When Ni<sub>2</sub>Pd<sub>3</sub>CoFe<sub>6</sub> [P4mm] is calculated with r²SCAN, the incompressibility is 182 GPa.

When In2GaP2Sb [Imm2] is calculated with r²SCAN, the a-axis length is 4.230 Å, the unit-cell parameter b is 12.57 Å and the cell parameter along the c axis is 5.999 Å.

We ran r²SCAN on a neutral hafnium-site vacancy (VHf) (site 1 of 2) in HfAs [R3m] (28-atom simulation cell) and found that its average outward displacement of the defect's nearest neighbors is -0.052 Å and its largest displacement magnitude among host-lattice atoms is 0.121 Å.

We ran HSE06 on a neutral N vacancy (site 2 of 2) in MoNCl3 [P-1] (40-atom cell, from the pure elements) (remark: doubtful: it includes the strain energy of another functional's geometry) and found that its formation energy is 0.36 eV.

When an InScS<sub>2</sub>(11-20) slab [P6<sub>3</sub>/mmc] (7.3 Å thick film) is calculated with HSE06, the calculated direct band gap is 2.070 eV.

When an arsenic atom occupying a nitrogen lattice site (AsN) in ordered Ga<sub>0.25</sub>Al<sub>0.75</sub>N [I-42m] (sublattice concentration 1/20) is calculated with r2SCAN+D4 (remark: doubtful: the cell isn't fully relaxed), the calculated maximum bandgap in the neighbourhood of the Fermi energy is 2.748 eV and the calculated occupied-unoccupied gap is 2.748 eV. Experiment gives Ga0.25Al0.75N (alloy, wurtzite, P63mc) a band gap of 5.25 eV (film, 300 K, deep-UV photoluminescence).

When an yttrium atom occupying a niobium lattice site (YNb) in 2H-niobium disulfide [P6<sub>3</sub>/mmc] (sublattice concentration 1/8) is calculated with PET-MAD-S 1.6 (machine-learned potential) (remark: doubtful: it includes the strain energy of another functional's geometry), the ΔE<sub>sub</sub> is -0.21 eV.

We ran PBEsol on Mo<sub>2</sub>Y<sub>2</sub>Ge<sub>2</sub>C [C2/m] (remark: without LO-TO splitting) and found that its top zone-centre optical mode is 739 cm⁻¹.

We ran HSE06 on a neutral Al vacancy (next to 8 Al and 1 Fe) in LaFeAl11 [P-1] (26-atom cell) and found that its electronic density of states near the Fermi level (within about 0.4 eV) is 0.358 states/eV per atom.

When La2Rh4AuAs3 [P-4m2] is calculated with MS0, the electronic density of states near the Fermi level (within about 0.4 eV) is 0.547 states/eV per atom.

When a (010) film of Hf2ZrIn3 (about 13 Å thick ({110} on the underlying tetragonal axes), with Sn for the outermost In) is calculated with optB88-vdW, the E<sub>vac</sub> − E<sub>F</sub> is 3.87 eV.

When BiIO<sub>4</sub> [Pca2<sub>1</sub>] is calculated with r2SCAN+D3(BJ), the E<sub>form</sub> is -0.89 eV atom⁻¹.

We ran TM on SnCa<sub>4</sub>P [P4/mmm] and found that its electronic density of states near the Fermi level (within about 0.4 eV) is 0.383 states/eV per atom.

We ran PBEsol on an aluminum atom occupying a magnesium lattice site (AlMg) (next to 3 Ir and 5 Rh) in Rh<sub>3</sub>IrMg<sub>4</sub> [R-3m] (sublattice concentration 1/16) and found that its ΔE<sub>sub</sub> is -1.83 eV.

We ran optPBE-vdW on a ScSbTe(010) slab [Pnma] (6.1 Å thick film) and found that its E<sub>vac</sub> − E<sub>F</sub> is 4.78 eV.

When a film, in (10-10) orientation, of NiCoGe (around 11 Å in thickness, indices relative to the ordered structure's axes, outermost Co exchanged for Pt) is calculated with PBEsol+DMFT, the highest long-lived on-site d-electron moment in the paramagnetic (PM) phase is 0.320 μB, the maximum instantaneous local moment of a d shell is 1.417 μB and the ratio of the quasiparticle effective mass to the band mass is 1.519.